DFT results

formula  space group  case  functional  remark  result  measured
trigonal Al6P3AsSb2  P3m1  +0.5% uniaxial strain along [0001]  PET-MAD-S 1.6 (machine-learned potential)  -  average volume per atom 23.8 Å³ per atom  -
tetragonal Rb2AsBr5  I4mm  -  DFT (LDA)  -  average volume per atom 33.3 Å³ per atom  -
tetragonal Rb2CdF2Cl2  I4/mmm  -  SevenNet-0 (machine-learned potential)  -  formation energy -2.12 eV per atom  -
Ba4Po3Te  Pm-3m  -  optPBE-vdW  -  effective mass of electrons 0.38 m0  -
tetragonal In4GeS3  I4/mmm  +1% uniaxial strain along [100]  PET-OMat-S (machine-learned potential)  -  lowest ω_opt(Γ) (< 0 if imaginary) 30.42 cm^-1  -
orthorhombic Cu2GeTe3  Imm2  +1% biaxial strain in the (010) plane  DFT (LDA)  -  theoretical Eg 0.00 eV  -
trigonal W2MoSiC4  P3m1  -  PET-OMat-S (machine-learned potential)  -  lowest ω_opt(Γ) (< 0 if imaginary) 65.22 cm^-1  -
TaNi2Al  P4/mmm  -  r2SCAN+rVV10  -  formation energy -0.43 eV per atom  -
RuIrNi2Si8  P4/mmm  -  hybrid DFT (HSE06)  -  bulk modulus B0 178 GPa  -
Sn2PbGeSe8  P2/m  -  rVV10  -  average volume per atom 25.8 Å³ per atom  -
cubic Ca6SnS8  Fm-3m  -  RS-DDH  -  theoretical minimum vertical band gap 2.632 eV  -
rhombohedral Ga2AlIn2As5  R3m  on the lattice of Ga2AlIn2Sb5  DFT (r2SCAN)  -  average nearest-neighbor distance 2.686 Å; avg. NN distance at the As site (4 neighbors) 2.735 Å  -
tetragonal VMo2  I4/mmm  -  DFT-PBEsol  -  elastic stiffness c13 156.7 GPa; elastic stiffness c33 454.8 GPa; elastic stiffness c44 82.64 GPa; Poisson's ratio νH in the Hill approximation 0.318; speed of sound (longitudinal, polycrystalline) 6.537 km s⁻¹; polycrystalline shear wave velocity 3.379 km s⁻¹  -
orthorhombic SiGe  Pmma  at 2 GPa  DFT (r2SCAN)  -  maximum first-shell Ge–neighbour separation r_max 2.420 Å; relative volume variation -2.217 %  -
CaCoRuGe2  I-4m2  -  DFT (r2SCAN)  -  average volume per atom 17.1 Å³ per atom  -
In3Ga2AsSb4  R3m  -  optB88-vdW  -  D(E) averaged from about 0.2 eV below to about 0.2 eV above EF 0.054 states/eV per atom  -
tetragonal Co4Zn  I4/m  at 12 GPa  PET-OMat-S (machine-learned potential)  -  lowest ω_opt(Γ) (< 0 if imaginary) 196.9 cm^-1  -
monoclinic SiSeH2  Cm  -  DFT (LDA)  -  average volume per atom 17.7 Å³ per atom  -
orthorhombic Cd3ZnTe4  Pmm2  -  r2SCAN+rVV10  -  average volume per atom 32.9 Å³ per atom  -
trigonal NbMoSe2Te2  P3m1  -  BEEF-vdW  -  total magnetic moment per atom 0.00 μ_B/atom  -
orthorhombic TaGa  Cmmm  -  hybrid DFT (HSE06)  -  average volume per atom 16.4 Å³ per atom  -
post-perovskite MgGeO3  -  -  DD-r2SCANH  -  theoretical Eg 6.28 eV  MgGeO3 (Pbca): optical gap = 5.68 eV (polycrystal, 295 K, diffuse reflectance)
trigonal Ca2Al2Se5  P-3m1  +1.5% biaxial strain in the (0001) plane, other dimensions held  HISS  -  theoretical Eg 2.04 eV  -
Cs2KZrOH5  I4mm  -  evGW0@PBEsol  -  theoretical minimum vertical band gap 5.263 eV  -
HfSn3O8  C222  -  hybrid DFT (HSE06)  -  theoretical Eg 4.23 eV  -
orthorhombic AgCuZn2  Pmmn  on the lattice of PdCuZn2  hybrid DFT (HSE06)  -  D(E) averaged from about 0.4 eV below to about 0.4 eV above EF 0.220 states/eV per atom  -
Sc2PN  P4/mmm  at 1.5 GPa  DFT-PBEsol  -  lowest ω_opt(Γ) (< 0 if imaginary) -157.6 cm^-1  -
monoclinic GeO2  C2/m  -  DFT (r2SCAN)  without LO-TO splitting  highest Γ-point phonon frequency 850 cm^-1  GeO2 (rutile-type, P42/mnm): highest zone-centre phonon = 873 cm⁻¹ (300 K, micro-Raman spectroscopy)
tetragonal Ag2HgGeTe4  I-4  +1.5% biaxial strain in the (001) plane, other dimensions held  DFT-PBEsol  -  lowest ω_opt(Γ) (< 0 if imaginary) 26.78 cm^-1  -
Mo3S3Se2Te  P3m1  -  BEEF-vdW  without LO-TO splitting  highest Γ-point phonon frequency 434 cm^-1  -
rhombohedral CaCuF6  R-3  +1.6% biaxial strain in the (0001) plane  DFT (r2SCAN)  -  degree of spin polarisation around EF 100 %; maximum site-projected spin moment 0.655 Bohr magnetons; E_strained − E_unstrained 0.821 meV per atom; average in-plane normal stress (+ tensile, − compressive) 0.475 GPa  -
CaHfN2  I41/amd  -  DFT (r2SCAN)  doubtful: the gap is so narrow that the bands may be inverted  hole eff. mass (directional harmonic avg.) 0.570 m0  -